First-principles data

NaBa11Nd6Zn36 in Imm2 / r2SCAN / density: 5.87 g cm⁻³ / total DOS at the Fermi energy: 0.632 per eV per atom
NaIO3 in Pnma / r2SCAN / volume per atom: 14.8 Å³ per atom [lab value: volume = 14.94 Å³/atom (diffraction)]
K3CuF6 (potassium hexafluorocuprate(III)) in P21/c / r2SCAN (remark: the magnetic order is undecided) / net spin moment: 0.00 μB per atom
MgTiVO4 in P4122 / r2SCAN+rVV10 / net spin moment: 0.00 μB per atom
Zr4TcB2As in I4/mcm / r2SCAN / net spin moment: 0.00 μB per atom
indium monotelluride-II / r2SCAN+rVV10 / volume per atom: 29.6 Å³ per atom [lab value: volume = 29.22 Å³/atom (diffraction)]
WIr in Pnma / PBE / calculated band gap Eg: 0.00 eV
RbPbBr3 (rubidium lead bromide) in Pnma / HSE06 / calculated band gap Eg: 3.61 eV
orthorhombic silver sulfate in Fddd / HSE06 / calculated band gap Eg: 3.01 eV [lab value: band gap = 3.86 eV (orthorhombic, powder, 300 K, UV-vis-NIR diffuse reflectance)]
BaAl2O4 in P6322 / PBE / net spin moment: 0.00 μB per atom
TaCoGe in Pnma, compare: structure / PBEsol / GGA-PBEsol atomic volume: 13.64 Å³ per atom / E_form at the PBEsol level: -0.500 eV atom⁻¹
CsSrBr3 (cesium strontium bromide) in P4/mbm / r2SCAN+rVV10 / density: 3.83 g cm⁻³ / energy above the lowest-energy combination of other phases: 23 meV/atom / E_coh: 3.71 eV atom⁻¹